Calculated properties

Compound & Space group & Case & Theory & Theoretical lowest direct band-gap energy E_dir [eV] & experiment \\
\hline
TlGaS2 & I4/mcm & - & HSE06@PBE & 1.248 & TlGaS2 (monoclinic, C2/c): smallest direct gap = 2.62 eV (single crystal, low temperature, exciton peak plus estimated exciton binding energy, exciton absorption) \\
La5O9Y & R3 & under biaxial strain of +2.4% in the (0001) plane & HSE06@PBE & 5.612 & - \\
BN & Fmm2 & -1% uniaxial strain along [010] & rev-vdW-DF2 & 4.480 & BN (hexagonal (h-BN), P63/mmc): smallest direct gap = 6.45 eV (film, doped, 300 K, photocurrent excitation spectroscopy) \\
Ba2O6TiZr & P4mm & ε_[100] = +2%, uniaxial & GW (G₀W₀@PBE) & 4.081 & - \\
GeI4Sn & - & nanosheet, -1.5% in-plane biaxial strain & PBEsol & 2.322 & - \\
AlGaMgO4 & R3m & under biaxial strain of +2.4% in the (11-20) plane & r2SCAN+D3(BJ) & 3.434 & - \\
Cd5S3Se2 & R3m & under an applied pressure of 2 GPa & PBEsol & 0.674 & - \\
O9Pb3Ti2Zr & P4mm & ε_[110] = +2%, uniaxial & PBEsol+U & 2.886 & - \\
SiC (silicon carbide) & P63mc & under biaxial strain of +1.6% in the (0001) plane & HSE06@PBE & 4.099 & unstrained SiC (3C, F-43m): smallest direct gap = 6.0 eV (298 K) \\
cubic cesium cadmium chloride & - & under biaxial strain of +3% in the (001) plane & PBE0@PBE & 4.316 & unstrained CsCdCl3 (P63/mmc): optical gap = 4.75 eV (optical absorption) \\
Br4LiSb & - & nanosheet & HSE06 & 2.949 & - \\
Cd2SSe & P3m1 & - & HSE06 & 1.349 & - \\
Bi5SbSe9 & - & nanosheet & HSE06@PBE & 1.479 & - \\
GaInN2 & P3m1 & under biaxial strain of +2.4% in the (0001) plane & GW (G₀W₀@PBE) & 0.757 & In0.5Ga0.5N (alloy, wurtzite, P63mc): band gap = 1.75 eV (film, 295 K, optical absorption) \\
chalcopyrite As2BeSn & - & ε_[110] = -0.5%, uniaxial & PBE0@PBE & 1.996 & - \\
S8TiZr3 & Pmm2 & - & HSEsol & 1.401 & - \\
HfO6Pb2Ti & P4/mmm & under an applied pressure of 8 GPa & LDA+U & 1.947 & - \\
AlN4Sc2Y & Cm & under biaxial strain of +1% in the (001) plane & rev-vdW-DF2 & 1.145 & - \\
SSeZn2 & P3m1 & under biaxial strain of +3% in the (0001) plane & HSE06@PBE & 2.484 & - \\
Ba2O6SnTi & P4/mmm & under biaxial strain of -0.75% in the (001) plane & r²SCAN & 3.342 & - \\
TiSiO4 (titanium orthosilicate) & P-6m2 & - & HSE06 & 5.495 & - \\
MgCdS2 & P3m1 & - & PBEsol & 1.898 & - \\
Cd2MgS3 & P63mc & under biaxial strain of +2% in the (10-10) plane & HSE06@PBE & 2.391 & - \\
Ge2HfN4 & Pm & under biaxial strain of +4.5% in the (010) plane & HSE06@PBE & 2.212 & - \\
O6PbSnTi2 & P4/mmm & - & r²SCAN & 1.551 & - \\
WS2 & P63/mmc & on the lattice of WSe2 & LDA (VWN) & 1.353 & unstrained WS2 (P63/mmc): smallest direct gap = 1.98 eV (300 K, A exciton transition energy, exciton binding not added) \\
MoS4W & - & nanosheet, uniaxially strained in-plane by -2%, normal to a shortest lattice vector & MS2 & 1.782 & - \\
HfO2 & Pca21 & - & AM05 & 4.679 & HfO2 (phase not stated): smallest direct gap = 5.9 eV \\
CdHgSe2 & P3m1 & - & HSE06 & 0.642 & - \\
InI & - & sheet & GLLB-SC & 3.533 & - \\
hexagonal cadmium telluride & - & - & r2SCANh & 1.617 & CdTe (P63mc): band gap = 1.47 eV (film, UV-Vis absorption) \\
K2Te (potassium telluride) & Fm-3m & - & LDA & 2.250 & - \\